We ran GGA-PBEsol on cubic W3Ge (tungsten germanide) (Pm-3n) (lattice fixed to that of Cr3Ge) and found that its computed energy band gap is 0.00 eV.
When orthorhombic Ga4BSb5 (Imm2) is calculated with HSE, the computed energy band gap is 0.67 eV.
When tetragonal HfPd2Si2 (hafnium palladium silicide) (I4/mmm) is calculated with r²SCAN, the computed energy band gap is 0.00 eV.
When tetragonal Pt2HfGe2 (platinum hafnium germanide) (I4/mmm) is calculated with mBEEF, the computed energy band gap is 0.00 eV.
We ran r²SCANh on cubic CsLiSeO4 (F-43m) and found that its computed energy band gap is 5.87 eV.
We ran HSE on orthorhombic MgCdSeS (Pmm2) (ε_biax = -2.25% in the (001) plane) and found that its computed energy band gap is 1.51 eV.
When triclinic Hf2SSe3 (P-1) is calculated with HSE, the computed energy band gap is 1.18 eV. When Hf2SSe3 (alloy, P-3m1) is measured, the band gap is 1.35 eV (300 K, optical absorption edge).
When Cs2AlH5 (P4/mmm) is calculated with HSE, the computed energy band gap is 3.15 eV.
When trigonal La2C (lanthanum carbide) (P-3m1) is calculated with GGA-PBEsol, the computed energy band gap is 0.00 eV.
We ran HISS on Mg2InNbO6 (R3) and found that its computed energy band gap is 5.89 eV.
We ran HSE on CsKLi2S2 (P4mm) and found that its computed energy band gap is 3.55 eV.
We ran GW (G0W0 from PBEsol) on monoclinic BiSbTe5 (Cm) (-2% [010] uniaxial strain) and found that its computed energy band gap is 0.83 eV.